Simulation summary

1T-HfSe2 (space group P-3m1) by HSE06@PBE => calculated bandgap 1.01 eV; vs measured: band gap = 1.13 eV (CdI2 type, indirect, optical absorption)
PdNiBi2 (space group P-3m1), (11-20) surface, 8.5 Å film by PBE => calculated bandgap 0.00 eV
monoclinic tin zinc oxide (SnZn$_2$O$_3$) (space group Cm, monoclinic) by PBE => calculated bandgap 0.77 eV
CaMg2Sb2 (space group P-3m1), (0001) surface, 7.6 Å film by HSE06@PBE => calculated bandgap 2.23 eV
monoclinic ordered Zr$_{0.5}$Ti$_{0.5}$Te$_2$ (space group P2/m, monoclinic) by LDA => calculated bandgap 0.00 eV
orthorhombic SZO (space group Pnma, orthorhombic), (001) surface plane, film thickness 5.8 Å by r2SCAN+rVV10 => calculated bandgap 3.87 eV
zinc-blende GaP (space group F-43m) by HSE06@PBE => calculated bandgap 2.30 eV; vs measured: band gap = 2.27 eV (zincblende, 300 K, indirect)
low cristobalite (silicon dioxide) by PBE0@PBE => calculated bandgap 8.29 eV; vs measured: SiO2 (phase not stated): band gap = 9.0 eV (300 K)
rock-salt PbTe (space group Fm-3m), (001) surface, 16.4 Å film by HSE06@PBE => calculated bandgap 1.22 eV; vs measured: bulk PbTe (Fm-3m): band gap = 0.3 eV (298 K)
4H-tin(IV) sulfide (space group P6$_3$mc, hexagonal), freestanding sheet, 3-layer slab by HSE06 => calculated bandgap 2.13 eV; vs measured: bulk SnS2 (4-layer polytype, P63mc): band gap = 2.22 eV (optical absorption)
monoclinic ordered Si$_{0.5}$Sn$_{0.25}$Ge$_{0.25}$ (space group P2$_1$/m, monoclinic) by HSE06@PBE => calculated bandgap 0.71 eV
rhombohedral ordered Ga$_{0.6}$In$_{0.4}$Sb (space group R3m, rhombohedral), (11$\bar{2}$0) surface plane, film thickness 6.7 Å by LDA (remark: doubtful: so small a gap may close between the k-points) => calculated bandgap 0.05 eV; vs measured: bulk Ga0.6In0.4Sb (alloy, F-43m): band gap = 0.4 eV (polycrystal, 300 K, electrical and optical)
tetragonal ordered AlAs$_{0.5}$P$_{0.5}$ (space group P$\bar{4}$m2, tetragonal) by HSEsol => calculated bandgap 1.85 eV
orthorhombic Ti-Pd compound Ti$_2$Pd$_3$ (space group Cmcm, orthorhombic), (001) surface plane, film thickness 9.3 Å by rev-vdW-DF2 => calculated bandgap 0.00 eV
tetragonal ordered Ge$_{0.5}$Si$_{0.5}$N (space group I$\bar{4}$2d, tetragonal) by HSE06 => calculated bandgap 0.00 eV
Sc$_2$Sb$_2$Se$_3$Te$_3$, freestanding sheet by PBE => calculated bandgap 0.73 eV